DFT results

With LAK, we obtain for CoPtSi (No. 216) (remark: doubtful: it includes the strain energy of another functional's geometry) a formation energy of -0.42 eV per atom. With optB86b-vdW, we obtain for dimanganese antimonide (No. 189) a density of states within about 0.2 eV of the Fermi level of 0.994 states/eV per atom, a spin polarisation near the Fermi level of -72.20 % and a largest spin moment on one atom of 3.040 μB. Experiment gives Mn2Sb (Cu2Sb type, P4/nmm) an ordered moment of 3.9 μB (for Mn, Mn2 site, antiparallel to Mn1). With r²SCAN, we obtain for TiW$_3$Si$_5$ (No. 8) a volume of 14.2 Å³ per atom. Calculations on Pb$_6$NiCo$_2$Mn$_3$ (No. 65) with MACE-MPA-0 (machine-learned potential) yield a bulk modulus of 60 GPa. Calculations on hexagonal boron nitride (-1% (0001) biaxial strain) with rev-vdW-DF2 yield a lattice constant a of 2.485 Å, a lattice constant c of 6.537 Å, a density of 2.358 g/cm³, a mean distance to the nearest neighbour of 1.435 Å, a shortest distance from N to its first shell of neighbours of 1.435 Å and a longest distance from N to its first shell of neighbours of 1.435 Å. In the lab, unstrained BN (P63/mmc) shows a = 2.504, c = 6.66 Å. In the lab, unstrained BN (layered, graphite-like, P63/mmc) shows a density of 2.25 g/cm³. With GGA-PBE, we obtain for RuTiO$_4$ (No. 65) a density of states within about 0.2 eV of the Fermi level of 0.689 states/eV per atom. Calculations on TiMg$_7$ (No. 225) with MACE-MPA-0 (machine-learned potential) yield a formation energy of 0.10 eV per atom. With PET-OMat-S (machine-learned potential), we obtain for ordered Si$_{0.5}$Ge$_{2.5}$N$_4$ (No. 6) (remark: without LO-TO splitting) a highest zone-center phonon of 909 cm⁻¹. Calculations on Sn$_2$In$_2$Ag (No. 107) with GGA-PBEsol yield a volume of 23.9 Å³ per atom. Calculations on In$_3$AuNi$_2$Sr (No. 59) with GGA-PBE yield a theoretical gap between filled and empty bands at the mesh's k-points, which can be wider than the band gap (0 if under 0.1 eV) of 0.00 eV. Calculations on Ti2Mo2SeTe7 (P3m1) (-2.4% biaxial strain in the (0001) plane) with rev-vdW-DF2 yield a density of states within about 0.4 eV of the Fermi level of 0.555 states/eV per atom, an energy relative to the unstrained cell of 10.87 meV/atom and a mean in-plane stress, positive in tension of -2.689 GPa. Calculations on Ti3Ta2NbC6 (P3m1) (+2.4% biaxial strain in the (0001) plane) with PET-MAD-S 1.6 (machine-learned potential) yield a volume of 11.0 Å³ per atom. Calculations on Li$_4$PCl (No. 166) (+2% (0001) biaxial strain) with r²SCAN0 yield a theoretical smallest direct gap of 2.404 eV. Calculations on 14H-silicon carbide (biaxially strained by +1.6% in the (0001) plane, cell otherwise fixed) with GFN1-xTB (tight binding) yield an electron effective mass of 0.65 electron masses. In experiments on unstrained SiC (α, wurtzite, P63mc), the electron mass is 0.6 m_e. With GGA-PBEsol, we obtain for WVN$_2$ (No. 44) (biaxially strained by +2% in the (010) plane, cell otherwise fixed) a density of states within about 0.2 eV of the Fermi level of 0.536 states/eV per atom, a mean Fermi velocity of 3.683 10⁵ m/s, an energy relative to the unstrained cell of 19.39 meV/atom and a mean in-plane stress, positive in tension of 16.18 GPa. With PET-OMat-S (machine-learned potential), we obtain for Sn$_2$CGe (No. 186) a bulk modulus of 62 GPa. Calculations on niobium mononitride (No. 109) with SevenNet-l3i5 (machine-learned potential) yield a shear modulus (Hill average) of 141.5 GPa, a Young's modulus (Hill average) of 360.4 GPa, an elastic constant C11 of 552.8 GPa, an elastic constant C12 of 195.8 GPa, an elastic constant C13 of 133.9 GPa and an elastic constant C33 of 401.9 GPa. When NbN (phase not stated) is measured, the shear modulus is 156 GPa (isotropic average). When NbN (ε, hexagonal, P63/mmc) is measured, the Young's modulus is 480 GPa. With HSE06@PBE, we obtain for Al$_2$GaBN$_4$ (No. 156) (external pressure of 3 GPa) a theoretical smallest direct gap of 4.956 eV. With GGA-PBE, we obtain for In$_3$As$_2$Sb (No. 8) a mean distance from the In site to its 4 nearest neighbours of 2.748 Å. With r²SCAN, we obtain for Cr (Im-3m) (remark: doubtful) a density of states within about 0.2 eV of the Fermi level of 0.609 states/eV per atom, a mean Fermi velocity of 5.674 10⁵ m/s, a shear modulus (Hill average) of 142.3 GPa, a Young's modulus (Hill average) of 366.4 GPa, an elastic constant C11 of 569.5 GPa and an elastic constant C12 of 145.1 GPa. In the lab, Cr (Im-3m) shows a shear modulus of 115.4 GPa, a Young's modulus of 280 GPa (293 K), a C11 of 346 GPa (single crystal) and a C12 of 67.8 GPa (bcc, single crystal, 298 K, adiabatic). Calculations on ordered Hg$_{0.5}$Zn$_{0.5}$Te (No. 160) with PET-OMat-S (machine-learned potential) yield a volume of 33.1 Å³ per atom. Calculations on Sn$_3$Cu$_2$Ni$_6$Pd (No. 164) (-1.5% (0001) biaxial strain) with GGA-PBEsol yield a theoretical band gap of 0.00 eV. Calculations on Rb2PtC2 (P-3m1) with r²SCAN yield a formation energy of -0.21 eV per atom. Calculations on SrSnNbTiO6 (F-43m) (at 5 GPa) with r²SCAN+rVV10 yield a density of states within about 0.2 eV of the Fermi level of 0.249 states/eV per atom.